Computed values

Formula & Space group & Case & lab value & Method & Theoretical band gap [eV] \\
\hline
Ni6MnV & Pmm2 & strained +1.5% in shear between [010] and [100] & - & DFT-PBEsol & 0.00 \\
ScGe2SbS5 & P3m1 & - & - & r2SCAN0 & 1.81 \\
Y2In3GaN6 & Cm & - & - & DFT (LDA) & 0.94 \\
ordered In0.25Ga0.75S & P3m1 & +1% isotropic strain within the (0001) plane & - & rev-vdW-DF2 & 0.95 \\
Na2CoGaO4 & C2/m & - & - & HSE03 & 3.97 \\
HfO2 (hafnium oxide) & P42/mnm & constrained to the IrO2 lattice & unstrained HfO2 (phase not stated): band gap = 5.8 eV (approximate) & DFT-PBEsol & 4.36 \\
ordered Ga0.5Al0.5Sb0.75P0.25 & P3m1 & +3% equibiaxial strain in (0001), other strain components zero & - & TPSS & 0.00 \\
ordered MoS1.5Se0.5 & P3m1 & - & MoS1.5Se0.5 (alloy, P63/mmc): optical gap = 1.79 eV (1 layer, photoluminescence) & optB86b-vdW & 0.68 \\
InS (indium monosulfide) & C2/m & - & InS (Pnnm): band gap = 1.9 eV (single crystal, 300 K, optical measurements) & DFT-HSE06 & 1.40 \\
ordered Na0.75Li0.25S & P-3m1 & - & - & HSE06@PBE & 2.38 \\
ordered Mg0.25Zn0.75O & Cc & -1% isotropic strain within the (001) plane & Mg0.25Zn0.75O (alloy, P63mc): band gap = 3.83 eV (film, optical absorption) & GLLB-SC & 3.26 \\
Cd4ZnSeS4 & Cm & - & - & SCAN & 1.46 \\
Pb2Si3 & Cm & - & - & DFT-PBE & 0.00 \\
HgBe3S2Se2 & Pmm2 & +2% biaxial strain in the (010) plane & - & HSE06@PBE & 2.32 \\
Sn2GeSi7 & R3m & -3% biaxial strain in the (0001) plane & - & DFT-PBEsol & 0.00 \\
Na6AsPO8 & P23 & at p = 2.5 GPa & - & HSE06@PBE & 5.46 \\